Computed values

Crystal  Symmetry  Case  Method  Remark  Result  experiment
La2Co2BC3  P1, No. 1  -  DFT (r2SCAN)  -  mean distance from B to its nearest neighbour 1.479 Å  -
YAgZrS4  Imma, No. 74  neutral S vacancy (next to 1 Ag, 1 Y and 2 Zr), pure-element reservoirs, 28-atom supercell  PET-OMAD-S (machine-learned potential)  -  defect formation energy 3.38 eV  -
BeCN2  I-4m2  B substituting for C, 1 in 9  LAK  doubtful: it includes the strain energy of another functional's geometry  substitution energy 0.88 eV  -
NbMo7  R-3m, No. 166  neutral Nb vacancy, 32-atom supercell  DFT (r2SCAN)  -  density of states within about 0.4 eV of the Fermi level 0.572 states/eV per atom  -
MgCdZnSe3  P3m1, No. 156  I dopant on a Se site (next to 1 Cd and 3 Mg), 1-in-12 replacement  PET-OMat-S (machine-learned potential)  -  substitution energy 1.18 eV  -
triclinic CuWO4  P-1  -  SevenNet-l3i5 (machine-learned potential)  not the ground state  volume 11.9 Å³/atom  volume = 11.02 Å³/atom (diffraction)
Co2AgCu2  P3m1, No. 156  Li dopant on an Ag site (site 2 of 2), 25% Li doping  AM05  -  density of states within about 0.4 eV of the Fermi level 0.742 states/eV per atom; spin polarisation near the Fermi level -50.70 %; net spin moment of the cell 12.53 μB; largest spin moment on one atom 1.595 μB  -
MgZn2SSe2  P3m1, No. 156  (11-20) face, 6.0 Å thick  DFT (LDA)  doubtful: it includes the strain energy of another functional's geometry  surface energy 0.54 J/m2  -
TaNbCAs  P-6m2, No. 187  Bi dopant on an As site (next to 6 Nb), 1-in-8 replacement  HSE12s  -  density of states within about 0.4 eV of the Fermi level 0.294 states/eV per atom  -
CaRh2  Fd-3m, No. 227  neutral Ca vacancy, 24-atom cell, Ca-rich growth conditions  optB88-vdW  doubtful: it includes the strain energy of another functional's geometry  defect formation energy 3.58 eV  -
tungstenite (WS2)  P63/mmc, No. 194  Cd dopant on a W site, 1-in-8 replacement  rMS-RPBEl  doubtful: the moment doesn't fit the electron count, so bands are partly filled on this k-mesh  net spin moment of the cell 0.852 μB; largest spin moment on one atom 0.087 μB  -
Sc5ZrRu6  Immm, No. 71  (001) face, 13.5 Å thick  hybrid DFT (HSE06)  -  calculated band gap 0.00 eV  -